Simulation summary

Ti₂Ta₃V₃ (Immm, #71), pressure: 20 GPa; PET-OMat-S (machine-learned potential); volume 14.5 Å³ per atom
InAl₂P₂Sb (Cm, #8); DFT (r2SCAN); volume 24.8 Å³ per atom
ordered Mg₀.₂₅Cd₀.₇₅Te (I4̄2m, #121), +1.5% (110) biaxial strain; PET-OMat-S (machine-learned potential); volume 36.5 Å³ per atom
Cr₂Ir (Fd3̄m, #227), +1% (001) biaxial strain; r²SCAN+rVV10; volume 12.2 Å³ per atom
Zn₂HgN₆F₆ (C2/m, #12); rVV10; volume 15.0 Å³ per atom
IrCuAl₂ (Cmme, #67), pressure: 6 GPa; HSE12s+SOC; volume 12.9 Å³ per atom
Ni4AgCuAl2 (R-3m); DFT (PBEsol); volume 11.9 Å³ per atom
ordered CdS₀.₄Se₀.₂Te₀.₄ (Cm, #8); DFT (r2SCAN); volume 29.7 Å³ per atom
In3AlP2Sb2 (Pm); DFT (PBEsol); volume 28.4 Å³ per atom
FeCoPt₅ (R3m, #160), uniaxial strain ∥ [0001]: +1.5%; DFT (PBEsol); volume 14.2 Å³ per atom
K2NiF4-type Ba₂ZrO₄; hybrid DFT (HSE06); volume 16.8 Å³ per atom [experiment: volume 17.16 Å³/atom (diffraction)]
NiO (Pm3̄m, #221); DFT (r2SCAN) (remark: not the ground state); volume 8.7 Å³ per atom [experiment: NiO (Fm-3m): volume 9.12 Å³/atom (diffraction)]